## CrSn$_{8}$Ge$_{7}$F$_{48}$ (Fmmm)
GGA-PBEsol results
mean atomic volume: 18.1 Å^3/atom

## Cu$_{24}$CoSn$_{4}$W$_{3}$S$_{32}$ (I$\bar{4}$2m)
r²SCAN results
mean atomic volume: 18.6 Å^3/atom

## intermetallic LaCu$_{2}$Ga$_{3}$ (P6/mmm)
r²SCAN results
mean atomic volume: 17.3 Å^3/atom

## Cu$_{2}$ZnGeSeS$_{3}$ (Cm)
r²SCAN results
mean atomic volume: 19.3 Å^3/atom

## AlWO4 (C2/m)
r²SCAN results
mean atomic volume: 9.9 Å^3/atom
observed: volume 9.78 Å³/atom (diffraction)

## LaMn6Sn2Ge4 (P6/mmm)
r²SCAN results
mean atomic volume: 18.1 Å^3/atom

## intermetallic Ni$_{2}$Ir (Cmcm)
r2SCAN+rVV10 results
mean atomic volume: 11.8 Å^3/atom

## Mo$_{2}$N (molybdenum nitride) (I4$_{1}$/amd)
r2SCAN+rVV10 results
mean atomic volume: 11.9 Å^3/atom
observed: volume 11.76 Å³/atom (diffraction)

## Y$_{5}$Ge$_{3}$C (P6$_{3}$/mcm)
r2SCAN+rVV10 results
mean atomic volume: 22.3 Å^3/atom

## In$_{2}$TeSe$_{4}$ (I4/m)
r2SCAN+rVV10 results
mean atomic volume: 28.6 Å^3/atom

## Nb$_{2}$S (niobium sulfide) (P4/nmm)
r²SCAN results
mean atomic volume: 17.7 Å^3/atom

## intermetallic Co$_{5}$Ni$_{7}$ (Cmmm)
r²SCAN results
mean atomic volume: 10.6 Å^3/atom

## NbIrTe$_{4}$ (niobium iridium telluride) (P2/m), spin-unpolarized
r2SCAN+rVV10 results
mean atomic volume: 27.2 Å^3/atom

## ZnBe2S3 (Cmc21)
r2SCAN+rVV10 results
mean atomic volume: 15.8 Å^3/atom

## Y$_{2}$Te$_{5}$ (yttrium telluride) (Cmcm)
GGA-PBEsol results
mean atomic volume: 28.6 Å^3/atom

## ZnAlSbTe (P3m1)
HSE06+D3 results
mean atomic volume: 27.9 Å^3/atom

## Bi$_{3}$TaO$_{7}$ (bismuth tantalum oxide) (P$\bar{1}$)
r²SCAN results
mean atomic volume: 14.9 Å^3/atom

## La5Ni2Cu5 (Cmcm)
r²SCAN results
mean atomic volume: 22.3 Å^3/atom

## D019 WIr$_{3}$ (P6$_{3}$/mmc)
r²SCAN results
mean atomic volume: 14.4 Å^3/atom
observed: volume 14.35 Å³/atom (diffraction)

## Cu$_{16}$In$_{7}$BO$_{32}$ (C2)
r2SCAN+U results
mean atomic volume: 10.2 Å^3/atom

## CaBi$_{3}$O$_{6}$ (calcium bismuth oxide) (R$\bar{3}$)
r2SCAN+rVV10 results
mean atomic volume: 15.8 Å^3/atom

## Sc$_{2}$Te (scandium telluride) (Pnma)
r2SCAN+rVV10 results
mean atomic volume: 23.4 Å^3/atom

## Cu$_{2}$CdSnTe$_{2}$S$_{2}$ (Fmm2)
r²SCAN results
mean atomic volume: 25.4 Å^3/atom

## BaPdGe$_{2}$ (barium palladium germanide) (Pmmn)
r²SCAN results
mean atomic volume: 24.2 Å^3/atom

## intermetallic RhCu$_{4}$ (I4/m)
r²SCAN results
mean atomic volume: 12.0 Å^3/atom

## intermetallic SrIn$_{3}$ (P6$_{3}$/mmc)
r2SCAN+rVV10 results
mean atomic volume: 28.1 Å^3/atom

## InAsS3 (Cmc21)
r2SCAN+rVV10 results
mean atomic volume: 21.8 Å^3/atom

## Ba$_{7}$ZnGa$_{32}$O$_{56}$ (barium zinc gallium oxide) (C2), spin-unpolarized
r²SCAN results
mean atomic volume: 14.7 Å^3/atom

## intermetallic Ho$_{2}$Mn$_{2}$Co$_{15}$ (R$\bar{3}$m)
r²SCAN results
mean atomic volume: 12.8 Å^3/atom

## Y$_{2}$NiGe (yttrium nickel germanide) (Amm2)
r²SCAN results
mean atomic volume: 21.7 Å^3/atom

## intermetallic Mg$_{8}$Tl (I4/mmm)
r²SCAN results
mean atomic volume: 22.5 Å^3/atom

## CoMoO6Sr2 (C2/m)
r2SCAN+U results
mean atomic volume: 12.4 Å^3/atom